Calculated properties

HSE gives CaRhO6Br (space group P312) a computed band-gap energy of 1.97 eV.
MACE-MPA-0 (machine-learned potential) predicts that ZnHgSe₂ (space group Cm) (+1% uniaxial strain along [001]) has a minimum optical phonon frequency ω_min at the Γ point (imaginary modes negative) of 18.97 cm⁻¹.
r²SCAN gives LaRu₂Sb₂ (space group I4/mmm) a minimum optical phonon frequency ω_min at the Γ point (imaginary modes negative) of 84.48 cm⁻¹, a basal-plane resistivity due to electron-phonon scattering at room temperature of 52.56 μΩ-cm, a phonon contribution to the c-axis resistivity at room temperature of 15.91 μΩ-cm, an electron-phonon interaction constant lambda of 0.294 and an electron mean free path at room temperature of 7.505 nm.
rSCAN predicts that K₂TeCl₄ (space group I4/mmm) has a heat of formation of -1.52 eV per atom.
MS2 gives Mo₂IrRh (space group P4/mmm) (+2.4% biaxial strain in the (001) plane, other dimensions held) a density of states N(E) averaged over approximately EF ± 0.2 eV of 0.521 states/eV per atom, an avg. Fermi velocity vF of 6.799 10⁵ m/s, an E(ε) − E(0) of 36.01 meV atom⁻¹ and a ⟨σ∥⟩ (tension positive) of 15.85 GPa.
r²SCAN gives Hf₂Pb₂CGe₃ (space group Pmm2) a heat of formation of 0.44 eV per atom.
r²SCAN predicts that Ba₃CaSe₄ (space group P4/mmm) (-4.5% uniaxial strain along [110], other dimensions held) (remark: without LO-TO splitting) has a highest-frequency Γ mode without LO–TO splitting of 190 cm⁻¹.
PBEsol+D3(BJ) predicts that MgZnSe2 (space group P-4m2) (at 2 GPa) has a computed band-gap energy of 1.99 eV.
BLYP+U predicts that NaGdSe₂ (space group R3̄m) (-2.4% biaxial strain in the (0001) plane) has a highest spin moment of any atom of 6.866 μ_B.
GGA-PBEsol predicts that InAlWO₆ (space group P3̄1c) (+3% biaxial strain in the (0001) plane, other dimensions held) has a minimum optical phonon frequency ω_min at the Γ point (imaginary modes negative) of 87.92 cm⁻¹, an average high-frequency dielectric constant of 5.263, a n∞ (orientational average) of 2.294 and a double refraction (ne − no) of -0.144.
DFT-LDA gives Mg4AuCu (space group I422) (remark: doubtful: it includes the strain energy of another functional's geometry) a heat of formation of -0.30 eV per atom.
SevenNet-0 (machine-learned potential) predicts that NbW₂CN₂ (space group Cm) has a heat of formation of -0.36 eV per atom.
rSCAN predicts that molybdenum monoarsenide (space group P6̄m2) (-3% uniaxial strain along [0001]) has a cell volume per atom of 16.0 Å^3/atom.
PET-OMat-S (machine-learned potential) predicts that Y₂Ti₂GeSi (space group P4mm) has a G_Hill of 46.45 GPa, a modulus of elasticity (Hill average) of 117.4 GPa, a second-order elastic constant C11 of 133.1 GPa, a second-order elastic constant C12 of 78.72 GPa, a second-order elastic constant C13 of 47.10 GPa and a second-order elastic constant C33 of 137.4 GPa.
rev-vdW-DF2 gives hexagonal iron germanide (space group P6/mmm) a density of states N(E) averaged over approximately EF ± 0.2 eV of 0.845 states/eV per atom, a spin polarization near EF of -46.21 % and a highest spin moment of any atom of 1.450 μ_B. Experiment gives it an ordered moment of 1.5 μB (B35-type hexagonal kagome (CoSn type), single crystal, for Fe, neutron scattering).
GGA-PBEsol predicts that Hf2Mo2C3N (space group Pmmm) (remark: without LO-TO splitting) has a highest-frequency Γ mode without LO–TO splitting of 766 cm⁻¹.
r2SCANh predicts that magnesium orthosilicate (space group P3̄m1) (+1.2% uniaxial strain along [11-20]) has a computed minimum direct energy gap of 6.475 eV. In the lab, unstrained Mg2SiO4 (forsterite, Pnma) shows a band gap of 8.8 eV.
PET-MAD-S 1.6 (machine-learned potential) predicts that RuAl2 (space group Fddd) (-3% biaxial strain in the (001) plane, other dimensions held) has a minimum optical phonon frequency ω_min at the Γ point (imaginary modes negative) of 140.2 cm⁻¹.
PBEsol+D3(BJ) predicts that ZnSiPSb (space group Cc) has a computed band-gap energy of 0.77 eV.
HSE predicts that GaAlAs₂ (space group P3m1) (+1.5% biaxial strain in the (0001) plane) has a computed minimum direct energy gap of 1.384 eV.
vdW-DF3-opt1 predicts that Sc₄Se₃STe₂ (space group C2) has a cell volume per atom of 25.4 Å^3/atom.
DD-r2SCANH predicts that Li₇O₂Cl₃ (space group I4/mmm) has a computed minimum direct energy gap of 8.568 eV.
PBEsol+D3 gives KNa₂Au₃SbAs (space group R3m) a cell volume per atom of 23.8 Å^3/atom.
HSE predicts that Sr₂PbSnO₆ (space group P2₁/c) has a computed minimum direct energy gap of 2.384 eV.